Task: estimate the DFT (LDA) result for a sheet of NbWS4 (Cm) (1 layer).
Answer: work function 6.17 eV

Task: estimate the DFT (PBE) result for a film with its surfaces parallel to the (110) planes of gold (about 9 Å thick, with Ag for the outermost Au).
Answer: work function 4.23 eV

Q: What does PW91 give for a film with its surfaces parallel to the (001) planes of aluminum arsenide (about 8 Å thick, with In for the outermost Al)?
A: The work function is 4.32 eV.

Q: What does DFT (PBEsol) give for a (11$\bar{2}$0)-oriented surface of TaWN$_2$ (P$\bar{6}$m2, no. 187) (4.3 Å film)?
A: The work function is 4.12 eV.

Task: estimate the DFT (PBEsol) result for a (10$\bar{1}$0)-oriented surface of α-zirconium (P6$_3$/mmc, no. 194) (13.8 Å film).
Answer: work function 3.89 eV
As measured, Zr (P63/mmc) has a work function of 4.2 eV.

Q: What does r²SCAN+rVV10 give for a 2D form of HfNbSe$_4$ (P2/m, no. 10) (2 layers)?
A: The work function is 5.15 eV.

Task: estimate the DFT (PBE) result for a film with its surfaces parallel to the (0001) planes of tantalum disilicide (about 11 Å thick, with Mo for the outermost Ta).
Answer: work function 4.42 eV

Task: estimate the RPBE result for a (010)-oriented surface of TiGeSi (Fdd2, no. 43) (6.5 Å film).
Answer: work function 3.62 eV

Task: estimate the hybrid DFT (HSE06) result for a (0001)-oriented surface of beta-molybdenum disilicide (P6$_2$22, no. 180) (11.0 Å film).
Answer: work function 3.97 eV
As measured, MoSi2 (I4/mmm) has a work function of 4.5 eV.

Task: estimate the DFT (PBE) result for a (100)-oriented surface of Fe$_2$CoNi (Imm2, no. 44) (4.9 Å film).
Answer: work function 4.27 eV

Task: estimate the PBE+D3(BJ) result for a (110)-oriented surface of fcc calcium (11.7 Å film).
Answer: work function 2.83 eV
Experimentally, Ca (Fm-3m) has a work function of 2.9 eV (approximate).

Task: estimate the DFT (r2SCAN) result for a film with its surfaces parallel to the (110) planes of copper (about 9 Å thick, with Pd for the outermost Cu).
Answer: work function 4.74 eV

Q: What does optB86b-vdW give for a 2D form of orthorhombic tungsten ditelluride (1 layer)?
A: The work function is 4.54 eV.
Experimentally, WTe2 (Pmn21) has a work function of 4.9 eV ((001) face, laser ARPES).

Task: estimate the DFT (PBEsol) result for a (11$\bar{2}$0)-oriented surface of WMoN (R3m, no. 160) (4.3 Å film).
Answer: work function 4.23 eV

Task: estimate the DFT (PBEsol) result for a (100)-oriented surface of Ba$_2$PdO$_3$ (Immm, no. 71) (5.8 Å film).
Answer: work function 1.80 eV

Q: What does hybrid DFT (HSE06) give for a 2D form of NbTeSe (remark: doubtful: this k-mesh is coarse for a metal)?
A: The work function is 4.98 eV.

Q: What does PBE+D3(BJ) give for a 2D form of BiGaCS (R3m, no. 160) (3 layers) (remark: doubtful)?
A: The work function is 6.13 eV.

Q: What does DFT (PBE) give for a (001)-oriented surface of PtCu$_4$ (Immm, no. 71) (13.0 Å film)?
A: The work function is 4.01 eV.

Task: estimate the AM05 result for the (010) surface of HfTiN (Cmmm) (7.5 Å film).
Answer: work function 3.00 eV

Task: estimate the DFT (PBE) result for a (10$\bar{1}$0)-oriented surface of Hf$_2$TiN$_3$ (P$\bar{3}$m1, no. 164) (10.8 Å film).
Answer: work function 3.99 eV

Task: estimate the DFT (PBE) result for a (11$\bar{2}$0)-oriented surface of Ag$_2$In (R3m, no. 160) (9.1 Å film).
Answer: work function 3.93 eV

Q: What does DFT (PBE) give for cadmium substituting for indium in a sheet of ordered In$_{0.5}$Ga$_{0.5}$O (25% Cd) (remark: doubtful)?
A: The work function is 4.14 eV.

Q: What does DFT (LDA) give for a sheet of MoSeTe (P63mc) (4 layers) (remark: doubtful)?
A: The work function is 5.69 eV.

Task: estimate the DFT (LDA) result for a 2D form of YCI (C2/m, no. 12) (2 layers).
Answer: work function 4.65 eV